Calculated properties

rhombohedral Al4Ni [R-3m, #166] by vdW-DF2 (remark: doubtful: it relaxed to a cell whose proportions differ from the given one's by over 8%) => volume per atom 15.6 A^3/atom
MgAl2O4 spinel [Fd-3m], -1% uniaxial strain along [110] by DFT-LDA => volume per atom 9.2 A^3/atom [lab value: unstrained MgAl2O4 (Fd-3m): volume = 9.45 Å³/atom (diffraction)]
O2V(R), P = 2.5 GPa by BLYP => volume per atom 10.1 A^3/atom [lab value: VO2 (P42/mnm) at ambient pressure: volume = 9.77 Å³/atom (diffraction)]
trigonal Rh3SbZn2 [P-3m1, #164] by DFT-LDA => volume per atom 14.0 A^3/atom